{"compound": "TiW2NiSi4", "space_group": "Pm", "system": "+2.4% uniaxial strain along [010]", "method": "HSE06", "calculated band gap [eV]": 0.0}
{"compound": "AgNi2AlTe4", "space_group": "I-42m", "system": "on the lattice of AgZn2AlTe4", "method": "HSE06", "calculated band gap [eV]": 0.0}
{"compound": "C3H3BrN2S3", "space_group": "P2_1/m", "method": "rVV10", "calculated band gap [eV]": 1.4}
{"compound": "BaIn4As2", "space_group": "C2/m", "method": "HSE06", "calculated band gap [eV]": 0.0}
{"compound": "SnMoS4", "space_group": "Cm", "method": "HSE06", "calculated band gap [eV]": 0.0}
{"compound": "Pd2PtAuZn", "space_group": "Cmcm", "method": "vdW-DF-C09", "calculated band gap [eV]": 0.0}
{"compound": "Nb2PtNi3", "space_group": "Pmm2", "method": "HSE06", "calculated band gap [eV]": 0.0}
{"compound": "RuZrTaN2", "space_group": "R3m", "method": "PBEsol+DMFT", "calculated band gap [eV]": 0.0}
{"compound": "α-Bi2O3", "system": "+2% uniaxial strain along [100], other dimensions held", "method": "HSE06", "calculated band gap [eV]": 3.3, "measured": "unstrained Bi2O3 (P21/c): band gap 2.8 eV (approximate)"}
{"compound": "C9H8BrNO2", "space_group": "P-1", "system": "at 6 GPa", "method": "PBEsol+D3(BJ)", "calculated band gap [eV]": 1.4}
{"compound": "Y2ScGaN4", "space_group": "Pmm2", "method": "LDA", "calculated band gap [eV]": 0.4}
{"compound": "K2PbMnV2O8", "space_group": "P-3m1", "method": "r²SCAN", "calculated band gap [eV]": 2.1}
{"compound": "Ta8Te3", "space_group": "R-3m", "method": "optPBE-vdW", "calculated band gap [eV]": 0.0}
{"compound": "ordered CdSe0.25Te0.75", "space_group": "P3m1", "method": "HSE06", "calculated band gap [eV]": 1.2}
{"compound": "MoSeTe", "space_group": "Pm", "method": "r²SCAN+D3(BJ)", "calculated band gap [eV]": 0.0}
{"compound": "C10H6Br2AuI4N2", "space_group": "P-1", "method": "HSE06+D3(BJ)", "calculated band gap [eV]": 0.0}
{"compound": "GaSb5Te9", "space_group": "P3m1", "method": "rVV10", "calculated band gap [eV]": 0.0}
{"compound": "CaAgAs", "space_group": "P-62m", "method": "MS-PBEl", "calculated band gap [eV]": 0.0}
{"compound": "InSe", "space_group": "Pnnm", "method": "HSE06", "calculated band gap [eV]": 0.9, "measured": "InSe (ε and β): band gap 1.25 eV (298 K, direct, approximate)"}
{"compound": "Ga2AlP3", "space_group": "Cm", "system": "+2% biaxial strain in the (010) plane", "method": "PBE0@PBE", "calculated band gap [eV]": 2.6}
{"compound": "MgWSe4", "space_group": "P2/c", "method": "HSE06", "calculated band gap [eV]": 0.0}
{"compound": "Ti3InN", "space_group": "Pm-3m", "system": "+2.4% biaxial strain in the (111) plane", "method": "WC", "calculated band gap [eV]": 0.0}
{"compound": "cubic perovskite LaCoO3", "method": "HLE17", "calculated band gap [eV]": 0.0, "measured": "LaCoO3 (rhombohedral distorted perovskite, R-3c): band gap 0.6 eV"}
{"compound": "CdRuNi2C", "space_group": "P4/mmm", "system": "+4.5% uniaxial strain along [100]", "method": "WC", "calculated band gap [eV]": 0.0}